Simulation summary

- monoclinic InSc$_3$Y$_2$N$_6$ (Cm): PBE (remark: doubtful: it includes the strain energy of another functional's geometry) formation energy -1.4 eV atom⁻¹
- c-Si, (110) surface, 15.5 Å film, hydrogen-capped: HSE06@PBE EA 3.5 eV
- trigonal NiCoFe (P3m1): PET-OMat-S (machine-learned potential) elastic stiffness constant C$_{44}$ 41.28 GPa, ν (Hill average) 0.349, longitudinal wave speed c$_L$ in a polycrystal 5.296 km s⁻¹, aggregate shear-wave velocity V$_S$ 2.552 km s⁻¹, elastic Debye temperature θ$_D$ 382.9 K; vs experiment: NiCoFe (alloy, Fm-3m): Poisson's ratio 0.34 (isotropic average from single-crystal sound velocities)
- Bi2Te3 (R-3m), sheet, 1 layer: PBE+D3(BJ) formation energy -0.1 eV atom⁻¹
- MoNi3 (Pmmn), (100) surface, 6.2 Å film: PW91 (remark: doubtful: it includes the strain energy of another functional's geometry) specific surface energy 2.2 J/m2
- trigonal In$_2$Zn$_3$Te$_6$ (P3m1): LDA+U calculated highest occupied to lowest unoccupied eigenvalue gap 0.000 eV
- hexagonal WSnTe$_4$ (P-6m2), Bi atom occupying a Sn lattice site (Bi$_{Sn}$), 1 in 4: optB88-vdW density of states N(E) averaged over approximately E$_F$ ± 0.4 eV 0.409 states/eV per atom
- monoclinic Ti$_3$HfO$_8$ (Cm), N atom occupying an O lattice site (N$_{O}$) (site 1 of 8), 1 in 24: MACE-MPA-0 (machine-learned potential) substitutional energy 4.3 eV
- zinc-blende CdTe (F-43m), (110) surface, 9.2 Å film: PBE EA 3.7 eV; vs experiment: CdTe (F-43m): electron affinity 4.28 eV (p-type)
- CdZnTe2 (P3m1), (11-20) surface, 4.4 Å film: r2SCAN average distance from each atom to its closest neighbor 2.621 angstrom, distance between the top and bottom atomic planes of the slab 2.920 angstrom, smallest interatomic separation 2.570 angstrom
- VNbO4 (Imm2), (100) surface, 7.9 Å film: PBEsol density of states N(E) averaged over approximately E$_F$ ± 0.2 eV 0.286 states/eV per atom, spin polarization around the Fermi energy 95.78 %, maximum local spin moment 1.273 Bohr magnetons
- rhombohedral Al$_5$P$_4$As (R3m): HSEsol calculated direct gap E$_g$,dir 3.037 eV